Li3Sb (Fm-3m), (110) surface, 4.6 Å film by HSEsol => conduction band minimum below the vacuum level 2.67 eV [observed: Li3Sb (hexagonal, P63/mmc): electron affinity = 2.9 eV (n-type photocathode)]
3R-MoSe2 (R3m), sheet, 1 layer by DFT (LDA) => conduction band minimum below the vacuum level 4.02 eV
zinc-blende GaAs (F-43m), (110) surface, 16.3 Å film by DFT-r2SCAN => conduction band minimum below the vacuum level 4.06 eV [observed: electron affinity = 4.07 eV (single crystal, (110) face, photoelectric threshold minus gap)]
zincblende CdTe (No. 216), (110) surface plane, 7.0 Å thin film by DFT (LDA) => conduction band minimum below the vacuum level 4.21 eV [observed: CdTe (F-43m): electron affinity = 4.28 eV (p-type)]
rhombohedral In4AlP2As3 (No. 160), (11-20) surface plane, 6.4 Å thin film by DFT-r2SCAN => conduction band minimum below the vacuum level 4.51 eV
hexagonal Ga3PAs2 (No. 186), (10-10) surface plane, 6.8 Å thin film by HSE06@PBE => conduction band minimum below the vacuum level 3.54 eV
SnSiS2Se2, sheet by DFT (LDA) (remark: doubtful) => conduction band minimum below the vacuum level 6.02 eV
hexagonal ScGa3C3 (No. 187), (11-20) surface plane, 6.9 Å thin film by DFT (LDA) => conduction band minimum below the vacuum level 3.66 eV
monoclinic In3Al2GaP3As3 (No. 8), (010) surface plane, 12.3 Å thin film by revPBE => conduction band minimum below the vacuum level 3.84 eV
CdGeBr2Cl4, 2D slab by optB88-vdW => conduction band minimum below the vacuum level 5.26 eV
InSe (R3m), sheet, 1 layer by DFT (LDA) => conduction band minimum below the vacuum level 4.53 eV [observed: InSe (layered, R3m): electron affinity = 4.45 eV (few layers)]
B4 MgO, (11-20) surface plane, 5.0 Å thin film by HSE06+D3(BJ) => conduction band minimum below the vacuum level 2.24 eV [observed: MgO (Fm-3m): electron affinity = 1.2 eV]